Computed values

When SnGaPt2 [Fdd2] is calculated with MACE-MPA-0 (machine-learned potential), the mean atomic volume is 19.0 Å^3/atom.
We ran DFT (LDA) on WV3Ta2 [R-3m] (+1% isotropic strain within the (11-20) plane) and found that its mean atomic volume is 15.0 Å^3/atom.
We ran r2SCAN+rVV10 on MoZrSnSe6 [P3m1] and found that its mean atomic volume is 24.0 Å^3/atom.
We ran DFT-r2SCAN on CdZn4Sc6Si [Cmmm] and found that its mean atomic volume is 18.8 Å^3/atom.
When BaNb2O6 [Pmma] is calculated with DFT-r2SCAN, the mean atomic volume is 14.1 Å^3/atom. Measurements on BaNb2O6 (P21/c) find a volume of 13.86 Å³/atom (diffraction).
When Cu2Au9Mn [P4/mmm] (at 5 GPa) is calculated with DFT-PBEsol, the mean atomic volume is 15.7 Å^3/atom.
We ran r2SCAN-L on BeSe2 [Pnnm] and found that its mean atomic volume is 17.9 Å^3/atom.
We ran DFT-HSE06 on Ga4ZnAu3Sr2 [P-4m2] and found that its mean atomic volume is 21.4 Å^3/atom.